Compound & Symmetry & Method & Volume [A^3/atom] & measured \\
\hline
AlB2-type ZrB₂ & - & SOGGA & 10.0 & volume = 10.18 Å³/atom (diffraction) \\
CaRhCl₆ & R-3 & r2SCAN & 23.9 & - \\